Computed values

| formula | symmetry | system | functional | remark | calculated band gap [eV] | experimental value |
|---|---|---|---|---|---|---|
| Sn2CdHgTe4 | Cm, no. 8 | - | HSE06 | - | 0.7 | - |
| SnPb5C4Ge2 | P3m1, no. 156 | under an applied pressure of 1 GPa | PBEsol | - | 0.0 | - |
| ZrSnS4 | - | 2D slab | PBEsol | - | 0.2 | - |
| MnSO4 | Cmcm, no. 63 | FM | PBEsol | - | 1.3 | - |
| CdHgSe2 | P-4m2, no. 115 | (001)-plane biaxial strain: -1.5% | PBE0 | - | 0.9 | - |
| LiLaSn2O6 | Fm-3m, no. 225 | - | r2SCAN+D3(BJ) | - | 2.2 | - |
| Sn3GeO4 | Cm, no. 8 | - | LDA | - | 1.3 | - |
| ScGe2SbSe5 | P3m1 | - | HSEsol | - | 0.9 | - |
| GeSiO4 | Cmmm | +1.2% uniaxial strain along [100] | PBEsol | - | 3.0 | - |
| PbZrO3 | Pnma, no. 62 | - | HSE06@PBE | - | 3.8 | - |
| GaAl2As3 | I-4m2 | -2% biaxial strain in the (001) plane | LDA | - | 1.0 | - |
| K3InCl6 | Fm-3m, no. 225 | - | HSE06@PBE | - | 5.1 | - |
| AlBSb2 | Pmma, no. 51 | - | HSE06 | - | 0.0 | - |
| 2H-WSe2 | - | under biaxial strain of +2% in the (0001) plane, other dimensions fixed | r2SCAN0 | - | 2.1 | unstrained WSe2 (2H, P63/mmc): band gap = 1.3 eV (time-resolved ARPES) |
| SnGeSi4N8 | Pm, no. 6 | (001)-plane biaxial strain: +3% | HSE06@PBE | - | 3.7 | - |
| Lu2Pt8GaSb | R3m, no. 160 | under an applied pressure of 20 GPa | SCAN | - | 0.0 | - |
| InGa2AlTe4 | P3m1, no. 156 | - | PBE+D3(BJ) | - | 0.3 | - |
| V2WMoS8 | Pmm2, no. 25 | under biaxial strain of +1.5% in the (010) plane, other dimensions fixed | PBE+D3(BJ) | - | 0.0 | - |
| LaYCuS4 | I4mm, no. 107 | - | LDA | - | 0.0 | - |
| LuGe2TaO6 | Fm-3m, no. 225 | - | mBJ | - | 2.4 | - |
| α-LiAlO2 | - | under an applied pressure of 3 GPa | HSE06@PBE | - | 8.2 | - |
| Sn2HfGeP4 | Cm, no. 8 | - | HSE06@PBE | - | 1.0 | - |
| MnCl2 | - | 2D slab | HSE06 | not the ground state | 4.5 | - |
| Sn3S5Se | P3m1, no. 156 | (0001)-plane biaxial strain: -0.75% | PBE0@PBE | - | 2.1 | - |
| TaGe | F-43m, no. 216 | - | PBEsol | - | 0.0 | - |
| Ga2SeS | - | 2D slab | HSE06@PBE | - | 2.9 | - |
| ZrAlB4 | Pmmm, no. 47 | under biaxial strain of +2% in the (001) plane, other dimensions fixed | PBEsol | - | 0.0 | - |
| AlGaN2 | P4/mmm, no. 123 | uniaxial strain ∥ [110]: +1% | PBEsol | - | 1.0 | - |
| 3C-AlN | - | (111)-plane biaxial strain: +1.5% | HSE06@PBE | - | 4.5 | unstrained AlN (zinc blende, F-43m): band gap = 5.34 eV (indirect) |
| MgP2SnS6 | - | 2D slab, strained -1.6% along both in-plane axes | HSE06@PBE | - | 2.6 | - |
| CdZnTe2 | P3m1 | +1.6% uniaxial strain along [1-100], other dimensions held | HSE06@PBE | - | 1.5 | - |
| smithsonite (ZnCO3) | R-3c | +2.25% biaxial strain in the (0001) plane | HSE06@PBE | - | 5.8 | - |